In experiments on unstrained BAs (F-43m), the band gap is 1.8 eV (approximate value). We ran PBEsol on cubic BAs (F-43m) (+2.4% biaxial strain in the (110) plane, other dimensions held) and found that its calculated E_gap is 0.96 eV.
When Li4ICl3 (Pm-3m) is calculated with HSE06@PBE, the calculated E_gap is 6.52 eV.
We ran PBE0 on antifluorite Li2S (Fm-3m) and found that its calculated E_gap is 5.05 eV.
Experimentally, ZnSe (F-43m) has a band gap of 2.71 eV (298 K). We ran PBEsol on zinc-blende ZnSe (F-43m) and found that its calculated E_gap is 1.25 eV.
Experimentally, unstrained SrTe (Fm-3m) has a smallest direct gap of 3.6 eV (optical spectroscopy). We ran PBE on rocksalt SrTe (Fm-3m, #225) (-3% [001] uniaxial strain, lateral dimensions fixed) and found that its calculated E_gap is 1.57 eV.
When unstrained BaCu2S2 (phase not stated) is measured, the band gap is 2.3 eV. When beta-BaCu2S2 (+3% (001) biaxial strain, out-of-plane dimension fixed) is calculated with r2SCAN+rVV10, the calculated E_gap is 0.59 eV.
We ran revPBE on Si2N2O (Cmc21, #36) and found that its calculated E_gap is 5.41 eV.
We ran GLLB-SC on ScAlN2 (P4/mmm, #123) (-1.5% uniaxial strain parallel to [110]) and found that its calculated E_gap is 2.17 eV.
Experiment gives unstrained TiB2 (P6/mmm) a band gap of 0 eV (a metal, no gap). When AlB2-type TiB2 (+2% biaxial strain parallel to (0001)) is calculated with PBE, the calculated E_gap is 0.00 eV.
Experiment gives unstrained HfB2 (P6/mmm) a band gap of 0 eV (a metal, no gap). When hexagonal HfB2 (sheared by +1.5% between the [1-100] and [11-20] axes) is calculated with PBE+SOC, the calculated E_gap is 0.00 eV.
Experimentally, NaCl (NaCl type, Fm-3m) at ambient pressure has a band gap of 8.5 eV. When NaCl (at 8 GPa) is calculated with GW (G0W0 from PBE), the calculated E_gap is 8.94 eV.
In experiments on unstrained Lu (P63/mmc), the band gap is 0 eV (a metal, no gap). When hcp Lu (+2% biaxial strain parallel to (0001)) is calculated with revPBE, the calculated E_gap is 0.00 eV.